With LAK, we obtain for a 2D slab of ordered PbS0.5Se0.5 (remark: doubtful: the k-points may have missed a band edge, or a crossing of bands) a calculated E_gap of 1.5 eV.
Calculations on SnTiSe4 (space group Pmc21, No. 26) with PBEsol (remark: doubtful: it includes the strain energy of another functional's geometry) yield a relative energy vs. the P3m1 ordering with 0% heteroatomic pairs of 16.96 meV per atom.
Calculations on orthorhombic tridymite (SiO2) (space group C2221) (-0.75% uniaxial strain along [100]) with PET-OMAD-S (machine-learned potential) yield a cell volume per atom of 15 Å³/atom. Experiment gives unstrained SiO2 (C2221) a volume of 15.08 Å³/atom (diffraction).
With PBEsol, we obtain for Mo3P (space group I-42m) (-2.25% uniaxial strain along [001]) a length of lattice vector a of 9.808 angstrom, a cell length c of 4.692 angstrom, a density of 9.383 g/cm^3, an average nearest-neighbor distance of 2.444 angstrom, a min. P–1NN distance of 2.430 angstrom and a largest P–ligand distance in the first coordination shell of 2.489 angstrom. In the lab, unstrained Mo3P (tetragonal alpha-V3S type, I-42m) shows a = 9.791, c = 4.826 Å (300 K, powder XRD). In the lab, unstrained Mo3P (tetragonal, I-42m) shows a density of 9.07 g/cm³.
With PBE+D3(BJ), we obtain for bismuth(III) iodide (space group P-31m, No. 162) an average electron effective mass of 0.35 m_0.
With PBE, we obtain for BaPbSr2Hf4O12 (space group I4/mmm) (+1% biaxial strain in the (001) plane) a cell volume per atom of 15 Å³/atom.
With rev-vdW-DF2, we obtain for ordered W0.5Mo0.5PI (space group P-6m2, No. 187) a density of electronic states g(E) within roughly 0.2 eV on either side of the Fermi level of 0.681 states/eV per atom.
With PBEsol, we obtain for Y3Pd4 (space group R-3) (+3% uniaxial strain along [0001]) a density of electronic states g(E) within roughly 0.4 eV on either side of the Fermi level of 0.528 states/eV per atom, an energy difference ΔE with respect to the unstrained lattice of 5.460 meV per atom and a uniaxial tensile stress (negative in compression) of 2.889 GPa.
With PBE, we obtain for W3Nb (space group Pm-3m) a density of electronic states g(E) within roughly 0.2 eV on either side of the Fermi level of 1.449 states/eV per atom, an average electron speed at the Fermi level of 3.279 10⁵ m/s, an intraband plasma frequency ωp (isotropic average) of 7.450 eV and a bulk resistivity × MFP, directional mean of 4.806 10⁻¹⁶ Ω m².
Calculations on PdNi3 (space group Fm-3m, No. 225) with PBE yield a density of electronic states g(E) within roughly 0.2 eV on either side of the Fermi level of 1.541 states/eV per atom, a spin polarization P close to the Fermi level of -67.78 % and a largest on-site spin moment of 0.671 Bohr magnetons.
Calculations on Zr4C3N (space group R-3m, No. 166) with LAK yield a density of electronic states g(E) within roughly 0.2 eV on either side of the Fermi level of 0.144 states/eV per atom.
Calculations on Al2NiNb (space group I-4m2, No. 119) ((001) plane strained biaxially by +1.5%) with r²SCAN yield a density of electronic states g(E) within roughly 0.2 eV on either side of the Fermi level of 0.814 states/eV per atom, an energy difference ΔE with respect to the unstrained lattice of 4.041 meV per atom and an average in-plane stress (tensile positive) of 3.081 GPa.
Calculations on ordered AlP0.25As0.75 (space group Amm2, No. 38) with PBEsol (remark: without LO-TO splitting) yield an ω_max(Γ) of 400 cm⁻¹.
With PBE, we obtain for Co2FeGe (space group Fm-3m, No. 225) (cell parameters taken from FeCo2In) a calculated E_gap of 0.0 eV.
Calculations on B11 ZrAg (space group P4/nmm) with MEAM (force field) yield a cell volume per atom of 20 Å³/atom. In the lab, ZrAg (P4/nmm) shows a volume of 19.85 Å³/atom (diffraction).
Calculations on NiMnSe2 (space group P-3m1, No. 164) (cell parameters taken from FeNiSe2) with r²SCAN (remark: doubtful) yield a density of electronic states g(E) within roughly 0.2 eV on either side of the Fermi level of 0.277 states/eV per atom, an average electron speed at the Fermi level of 3.833 10⁵ m/s, a spin polarization P close to the Fermi level of 62.42 % and a largest on-site spin moment of 3.666 Bohr magnetons.
Calculations on ZrTi3Se8 (space group P-4m2) with GFN1-xTB (tight binding) (remark: doubtful: the gap is so narrow that the bands may be crossed or inverted) yield a calculated Eg^dir of 0.021 eV.
With PET-MAD-S 1.6 (machine-learned potential), we obtain for MgPdTe4 (space group P21/c) (-1% biaxial strain in the (010) plane) a cell volume per atom of 27 Å³/atom.
Calculations on ordered Ge1.5Si1.5N4 (space group P-6, No. 174) with PBEsol yield a length of lattice vector a of 7.835 angstrom, a cell length c of 2.995 angstrom, a density of 4.320 g/cm^3, an average nearest-neighbor distance of 1.766 angstrom, a min. Si–1NN distance of 1.736 angstrom and a largest Si–ligand distance in the first coordination shell of 1.756 angstrom.
With PBE, we obtain for ordered Hf0.5Zr0.5GeO4 (space group C2/m, No. 12) (ε_[010] = +0.5%, uniaxial) a cell volume per atom of 11 Å³/atom.
With MS2, we obtain for ZnGeN2 (space group Ima2) a density of electronic states g(E) within roughly 0.2 eV on either side of the Fermi level of 0.086 states/eV per atom.
Calculations on 1T-niobium(IV) telluride (space group P-3m1, No. 164) with PBE+D3(BJ) yield a density of 7.666 g/cm^3, an average nearest-neighbor distance of 2.789 angstrom, a length of lattice vector a of 3.636 angstrom, a cell length c of 6.588 angstrom and an average distance from the Te site to its 3 nearest neighbors of 2.789 angstrom. In the lab, NbTe2 (P-3m1) shows a = 3.66 Å (nanostructure). In the lab, NbTe2 (monoclinic, distorted octahedral, C2/m) shows a density of 7.37 g/cm³.
Calculations on a 2D slab of BiSbSeTe2 with r²SCAN yield a CBM depth below vacuum of 4.3 eV.
With PBEsol+D3, we obtain for AlN (space group P63/mmc) (+1.5% uniaxial strain along [11-20]) a lowest Γ-point phonon frequency excluding acoustic modes (imaginary reported as negative) of 181.6 cm⁻¹.